* monoclinic SnGe in C2/m: DFT (r2SCAN) cell volume per atom 28.7 Å³ per atom
* orthorhombic VTi₂Si₂Ge in Cmmm: DFT (r2SCAN) cell volume per atom 14.3 Å³ per atom
* Ti4AuSnC2 in P-6m2: PET-OMAD-S (machine-learned potential) cell volume per atom 14.0 Å³ per atom
* cubic PtMgAs in F4̄3m: DFT (r2SCAN) cell volume per atom 18.5 Å³ per atom
* In3Al2AsSb4 in R3m: DFT (r2SCAN) cell volume per atom 31.4 Å³ per atom
* tetragonal SnFCl in P4/nmm: PET-OMat-S (machine-learned potential) cell volume per atom 20.3 Å³ per atom; vs expt.: SnFCl (Pnma): volume = 22.59 Å³/atom (diffraction)
* orthorhombic Ge in Cmcm: DFT (r2SCAN) cell volume per atom 22.8 Å³ per atom; vs expt.: Ge (Fd-3m): volume = 22.64 Å³/atom (298 K, diffraction)
* rhombohedral Pb₂RuBaO₆ in R3̄: hybrid DFT (HSE06) cell volume per atom 15.9 Å³ per atom
* orthorhombic InHg₂AgSe₂S₂ in Fmm2: DFT (LDA) cell volume per atom 25.6 Å³ per atom
* rhombohedral Cd₂RbBO₃Cl₂ in R32: hybrid DFT (HSE06) cell volume per atom 26.0 Å³ per atom
* MgZnO2 in Pmc21: DFT (r2SCAN) cell volume per atom 11.8 Å³ per atom
* kesterite-type SnZnCu₂S₄: hybrid DFT (HSE06) cell volume per atom 20.2 Å³ per atom; vs expt.: volume = 20.02 Å³/atom (293 K, diffraction)